formula; symmetry; system; functional; result; measured
trigonal ScInAlN₃; P-3m1, #164; Hf-on-Sc substitution, 1 out of 8; r2SCAN meta-GGA; "lattice constant a 3.124 Å; lattice constant c 15.32 Å; mean distance from the doped site to its 6 nearest neighbours 2.210 Å; change in volume per atom 0.254 %"; -
rhombohedral PbMgSeTe; R3m, #160; Al-on-Pb substitution, 1 out of 7; r2SCAN meta-GGA; "lattice constant a 4.236 Å; lattice constant c 21.07 Å; mean distance from the doped site to its 6 nearest neighbours 2.967 Å; change in volume per atom -1.705 %"; -
tetragonal Pb₃S₂Se; I4/mmm, #139; P-on-S substitution, 1 out of 10; r2SCAN meta-GGA; "lattice constant a 4.270 Å; lattice constant c 18.05 Å; mean distance from the doped site to its 6 nearest neighbours 2.921 Å; change in volume per atom -0.750 %"; -
monoclinic BaSrF₂I₂; P2₁/m, #11; -; DFT (PBEsol); "lattice constant a 7.630 Å; lattice constant b 4.559 Å; lattice constant c 11.97 Å"; -
cubic Tl₃VSe₄; I-43m, #217; -; DFT (PBEsol); lattice constant a 7.658 Å; -
monoclinic HfZr₅N₆; C2/m, #12; -; DFT (PBEsol); "lattice constant a 5.565 Å; lattice constant b 9.644 Å; lattice constant c 5.563 Å; density 8.478 g/cm³; mean distance to the nearest neighbour 2.251 Å; β of the conventional cell 109.5 °"; -
monoclinic Ti₃IrSi₄; Pm, #6; Ga-on-Si substitution (site 1 of 4), dopant: Ga, 25%; r2SCAN meta-GGA; "lattice constant a 4.931 Å; lattice constant b 3.835 Å; mean distance from the doped site to its 9 nearest neighbours 2.608 Å; change in volume per atom 2.015 %"; -
hexagonal ZrN (zirconium(III) nitride); P6₃/mmc, #194; P-on-N substitution, dopant: P, 12.5%; r2SCAN meta-GGA; "lattice constant a 3.256 Å; lattice constant c 5.602 Å; mean distance from the doped site to its 6 nearest neighbours 2.469 Å; change in volume per atom 6.686 %"; -
monoclinic Ta₅NbC₆; P2/m, #10; -; DFT (PBE); "lattice constant a 5.489 Å; lattice constant b 3.166 Å; lattice constant c 7.758 Å"; -
trigonal Ga₄Al₂N₅P; P3m1, #156; -; DFT (PBE); "lattice constant a 3.280 Å; lattice constant c 16.30 Å"; -
Hf4Al3; Cmmm; -; DFT (PBEsol); "lattice constant a 5.312 Å; lattice constant b 9.197 Å; lattice constant c 5.347 Å"; -
rhombohedral MgScAlO₄; R3m, #160; -; DFT (PBEsol); "lattice constant a 3.242 Å; lattice constant c 24.84 Å; density 3.531 g/cm³; mean distance to the nearest neighbour 1.929 Å; shortest distance between two atoms 1.853 Å"; -
orthorhombic Ca₂BiNbO₆; Amm2, #38; -; r2SCAN meta-GGA; "lattice constant a 7.421 Å; lattice constant b 5.958 Å; lattice constant c 9.504 Å"; -
Ti2NbCN2; Immm; Mo substituting for Ti, 25% Mo; DFT (PBEsol); "lattice constant a 3.036 Å; lattice constant b 4.295 Å; lattice constant c 9.187 Å; mean distance from the doped site to its 6 nearest neighbours 2.173 Å; change in volume per atom 0.785 %"; -
pyrite-type osmium diselenide; -; S-on-Se substitution, 1 out of 16; DFT (PBEsol); "lattice constant a 5.924 Å; mean distance from the doped site to its 4 nearest neighbours 2.421 Å; change in volume per atom -0.956 %"; -
tetragonal WGeSi; P4/mmm, #123; -; DFT (PBEsol); "lattice constant a 3.255 Å; lattice constant c 8.008 Å; density 11.14 g/cm³; mean distance to the nearest neighbour 2.628 Å; shortest distance between two atoms 2.570 Å"; -
trigonal MgGeN₂ (magnesium germanium nitride); P3m1, #156; -; DFT (PBEsol); "lattice constant a 3.209 Å; lattice constant c 5.369 Å; density 4.333 g/cm³; mean distance to the nearest neighbour 1.875 Å; shortest distance between two atoms 1.758 Å"; MgGeN2 (Pna21): density 4.41 g/cm³ (X-ray density, X-ray powder diffraction)
orthorhombic MgZn₃O₄; Amm2, #38; -; DFT (PBE); "lattice constant a 3.294 Å; lattice constant b 7.929 Å; lattice constant c 7.903 Å; density 4.576 g/cm³; mean distance to the nearest neighbour 1.970 Å; mean distance from Mg to its 4 nearest neighbours 1.986 Å"; -
monoclinic Sb₄Se₃Te₃; C2/m, #12; -; PBE+D3(BJ); "lattice constant a 19.47 Å; lattice constant b 4.151 Å; lattice constant c 7.189 Å; density 6.371 g/cm³; mean distance to the nearest neighbour 2.892 Å; β of the conventional cell 96.79 °"; -
monoclinic YNbO₄ (yttrium orthoniobate); P2/c, #13; -; r2SCAN meta-GGA; "lattice constant a 5.107 Å; lattice constant b 5.432 Å; lattice constant c 5.313 Å; density 5.566 g/cm³; mean distance to the nearest neighbour 1.969 Å; β of the conventional cell 95.69 °"; YNbO4 (β-fergusonite, C2/c): density 5.57 g/cm³ (calculated from cell)
TaWSe2Te2; P3m1; Sb substituting for Te (next to 3 Ta), 1 in 8; r²SCAN+D3(BJ); "lattice constant a 3.453 Å; lattice constant c 13.71 Å; mean distance from the doped site to its 3 nearest neighbours 2.896 Å; change in volume per atom -1.020 %"; -
trigonal SnO₂ (tin(IV) oxide); P3₂21, #154; -; r2SCAN meta-GGA; "lattice constant a 5.255 Å; lattice constant c 6.245 Å; density 5.027 g/cm³; mean distance to the nearest neighbour 1.950 Å; shortest distance between two atoms 1.950 Å"; SnO2 (P42/mnm): density 6.95 g/cm³ (298 K)
Cu3Au-type PtNi₃; -; -; DFT (PBE); lattice constant a 3.655 Å; a = 3.646 Å (295 K)
rhombohedral PtTe; R-3m, #166; Pd-on-Pt substitution, 1 out of 14; PBE+D3(BJ); "lattice constant a 3.970 Å; lattice constant c 19.63 Å; mean distance from the doped site to its 6 nearest neighbours 2.664 Å; change in volume per atom -0.061 %"; -